## SnGeSi (P3m1), (11-20) surface, slab thickness 8.3 Å, H-passivated
GGA-PBEsol results
valence band maximum below the vacuum level: 4.53 eV

## Si2CN4 (Aea2), (100) surface, 11.0 Å film
GGA-PBEsol results
valence band maximum below the vacuum level: 6.63 eV

## rutile HfO₂ (P4₂/mnm), (001) surface, t_film = 19.4 Å
GGA-PBE results
valence band maximum below the vacuum level: 5.69 eV

## AlSb (F-43m), (110) surface, t_film = 15.4 Å
HSE results
valence band maximum below the vacuum level: 5.26 eV
experimental value: ionisation energy 5.22 eV ((110) face)

## WMoTeSe3, sheet
rev-vdW-DF2 results
remark: doubtful
valence band maximum below the vacuum level: 5.08 eV

## MoSeTe (P-3m1), free-standing 2D crystal, layer number N = 1
r²SCAN results
remark: doubtful
valence band maximum below the vacuum level: 4.87 eV

## beta-Si3N4 (P63/m), (0001) surface, 7.3 Å film
PBE0@PBE results
valence band maximum below the vacuum level: 7.08 eV

## rutile SnO2 (P42/mnm), (100) surface, 7.3 Å film
r²SCAN results
valence band maximum below the vacuum level: 8.31 eV
experimental value: SnO2 (P42/mnm): ionisation energy 8.6 eV